First-principles data

| Crystal | Space group | Case | experiment | Functional | Volume per atom [A^3/atom] |
|---|---|---|---|---|---|
| cubic SnZrBa₂O₆ | Fm3̄m | pressure: 5 GPa | - | rigid-ion Morse (force field) | 14.0 |
| Hf2MnNi | P4/mmm | - | - | PBEsol | 15.2 |
| tetragonal lead(II) zirconate | P4mm | - | PbZrO3 (Pbam): volume = 14.27 Å³/atom (100 K, diffraction) | PBE | 15.1 |
| MgGeSn4O6 | P4mm | at 6 GPa | - | rev-vdW-DF2 | 14.7 |